Simulation summary

Cl3 F1 Po1 (C2/m) | r2SCAN+rVV10 | atomic volume: 26.9 Å³/atom
PdPtF6 (P21/c) | DFT (r2SCAN) | atomic volume: 13.6 Å³/atom; vs measured: PdPtF6 (R-3): volume = 13.11 Å³/atom (diffraction)
C₈H₁₆FeN₄Na₂O₄S₂ (P2₁/c) | r2SCAN+rVV10 | atomic volume: 10.0 Å³/atom
Zr-Au-Ga compound ZrAuGa (P6₃mc) | DFT (r2SCAN) | atomic volume: 18.6 Å³/atom
Zr₂TiZnC (zirconium titanium zinc carbide) (P4/mmm) | DFT (r2SCAN) | atomic volume: 17.0 Å³/atom
Br2 F1 U1 (R3m) | r2SCAN+rVV10 | atomic volume: 26.3 Å³/atom
NiRh₃B₃ (nickel rhodium boride) (R3̄) | DFT (r2SCAN) | atomic volume: 10.3 Å³/atom
Sc-Mg compound ScMg₃ (P6₃/mmc) | DFT (r2SCAN) | atomic volume: 22.8 Å³/atom
Mg-Pd-Ag compound MgPd₄Ag (Cmmm) | DFT (r2SCAN) | atomic volume: 15.4 Å³/atom
MnFe3Rh4 (P4/mmm) | DFT (r2SCAN) | atomic volume: 13.6 Å³/atom
P1 Se4 Sm1 (P1̄) | r2SCAN+rVV10 | atomic volume: 27.6 Å³/atom
Ga-Bi compound Ga₅Bi (Cmmm) | DFT (r2SCAN) | atomic volume: 21.0 Å³/atom
Mn1 O14 P4 V1 (P1) | r2SCAN+U | atomic volume: 12.7 Å³/atom
RbAgO₂ (rubidium silver oxide) (Cmcm) | DFT (r2SCAN) | atomic volume: 21.2 Å³/atom
TlPdScCl₆ (thallium palladium scandium chloride) (P312) | r2SCAN+rVV10 | atomic volume: 28.0 Å³/atom
Ba-Sr-Ca compound Ba₂Sr₄Ca (C2/m) | DFT (r2SCAN) | atomic volume: 58.1 Å³/atom
Ca₂Au₄ZnGe₃ (calcium gold zinc germanide) (P4̄m2) | DFT (r2SCAN) | atomic volume: 20.2 Å³/atom
HgTiVI₆ (mercury titanium vanadium iodide) (P312) | r2SCAN+U+rVV10 | atomic volume: 39.4 Å³/atom
Y-Mn-Ga compound YMnGa₄ (Pmma) | DFT (r2SCAN) | atomic volume: 17.6 Å³/atom
Mn2Pd6Au (Fmmm) | DFT (r2SCAN) | atomic volume: 15.1 Å³/atom
Ba-Mg compound Ba₂Mg (P4/mmm) | DFT (r2SCAN) | atomic volume: 50.6 Å³/atom
neptunium tetrabromide (P2/c) | r2SCAN+rVV10 | atomic volume: 35.1 Å³/atom
Sc-Pd-Al compound Sc₃PdAl₂ (P4/mmm) | DFT (r2SCAN) | atomic volume: 18.8 Å³/atom
Pu₂MnSi₂ (plutonium manganese silicide) (C2/m) | DFT (r2SCAN) | atomic volume: 20.3 Å³/atom